compound, space group, method, volume [Å³ per atom], experiment
monoclinic Au4Ag2CdSn2, "Cm, No. 8", BEEF-vdW, 21.2, -
monoclinic Y4Ni3PdSi2, "Cm, No. 8", r2SCAN meta-GGA, 18.4, -
tetragonal MgRhZn, "I4/mmm, No. 139", r2SCAN meta-GGA, 15.9, -
orthorhombic InAlPAs, "P2221, No. 17", HSE06 hybrid DFT, 24.1, -
tetragonal Pt2NiAl3, "P4/mmm, No. 123", GGA-PBEsol, 13.5, -
orthorhombic Ta6W5Mo, "Immm, No. 71", r2SCAN meta-GGA, 16.8, -
tetragonal BaInAlTe4, "P4/nbm, No. 125", r2SCAN meta-GGA, 38.2, -
tetragonal BaPbSn2O6, "P4/mmm, No. 123", SevenNet-0 (machine-learned potential), 14.4, -
trigonal Ta2MoCo9, "P-3m1, No. 164", MACE-MPA-0 (machine-learned potential), 12.0, -
tetragonal Ti4Co5Cu, "P4/mmm, No. 123", PET-OMat-S (machine-learned potential), 12.8, -
monoclinic V3WCr, "C2/m, No. 12", r2SCAN meta-GGA, 13.4, -
triclinic CaMg2Cu2, "P-1, No. 2", r2SCAN meta-GGA, 21.3, -
rhombohedral In4PAs3, "R-3m, No. 166", GGA-PBEsol, 22.0, -
L12 Pt3Ag, -, PET-OMat-S (machine-learned potential), 16.0, volume = 14.83 Å³/atom (diffraction)
orthorhombic Ir4AgCu, "Amm2, No. 38", HSE06 hybrid DFT, 14.2, -
ZnWN2, P63/mmc, GGA-PBEsol, 9.7, -
tetragonal Cs2AsF5, "I4mm, No. 107", GGA-PBEsol, 22.3, -
YZr2N3, P-3m1, r2SCAN+SOC, 12.8, -
trigonal Pb4Cd2Se5Te, "P-3m1, No. 164", PET-OMAD-S (machine-learned potential), 27.1, -
rhombohedral La2SeF2Cl2, "R-3m, No. 166", rVV10, 22.9, -
orthorhombic NaHF2, "Pnnm, No. 58", r2SCAN meta-GGA, 10.7, NaHF2 (R-3m): volume = 11.98 Å³/atom (diffraction)
tetragonal NbRuC, "P4/nmm, No. 129", PET-OMat-S (machine-learned potential), 12.5, -
rhombohedral K3Ag3Sb2, "R-3m, No. 166", GGA-PBEsol, 29.9, -
monoclinic CdHgZn2Te2Se2, "Pm, No. 6", Stillinger-Weber (force field), 28.0, -
monoclinic CaAl2O4, "P21/m, No. 11", r2SCAN meta-GGA, 10.3, CaAl2O4 (P21/c): volume = 12.76 Å³/atom (diffraction)
tetragonal TaMo8, "I4/mmm, No. 139", r2SCAN meta-GGA, 15.9, -
tetragonal NaCuAgPS4, "I-4, No. 82", GGA-PBEsol, 19.9, -
hexagonal Mg2Cu3Si, "P63/mmc, No. 194", r2SCAN meta-GGA, 14.0, -
V6CrOs3Ru2, Immm, PET-OMat-S (machine-learned potential), 13.5, -
monoclinic FeW3B4, "Pc, No. 7", GGA-PBEsol, 9.8, -
monoclinic Cs2Rb2AgAuP2, "C2, No. 5", BLYP, 36.3, -
tetragonal CuO, "P42/mmc, No. 131", r2SCAN meta-GGA, 10.7, CuO (C2/c): volume = 10.13 Å³/atom (diffraction)